Formula & Symmetry & Case & Functional & Remark & ω$_{max}$(Γ) [1/cm] & experiment \\
\hline
2H-SiC & P63mc & - & MACE-MPA-0 (machine-learned potential) & without LO-TO splitting & 835 & SiC (3C (zinc blende), F-43m): highest zone-centre phonon = 797.5 cm⁻¹ (292 K, FTIR reflectance) \\
PbK$_4$I$_6$ & Pbam, orthorhombic & - & MACE-MPA-0 (machine-learned potential) & without LO-TO splitting & 138 & - \\
hafnium dioxide & P4$_2$/nmc, tetragonal & at 8 GPa & LDA & without LO-TO splitting & 704 & HfO2 (P21/c) at ambient pressure: highest zone-centre phonon = 773 cm⁻¹ (Raman scattering) \\
Ag4OI2 & I4/mmm & - & SevenNet-l3i5 (machine-learned potential) & without LO-TO splitting & 443 & - \\
GaScY$_2$N$_4$ & P2/m, monoclinic & - & GGA-PBEsol & without LO-TO splitting & 616 & - \\
ZrHfSc$_4$O$_{10}$ & Amm2, orthorhombic & - & MACE-MPA-0+D3(BJ) (machine-learned potential) & without LO-TO splitting & 727 & - \\
MoCrS4 & P-6m2 & +2.4% biaxial strain in the (0001) plane & LDA & without LO-TO splitting & 492 & - \\
MgLiP & P4/nmm, tetragonal & - & GGA-PBE & without LO-TO splitting & 382 & - \\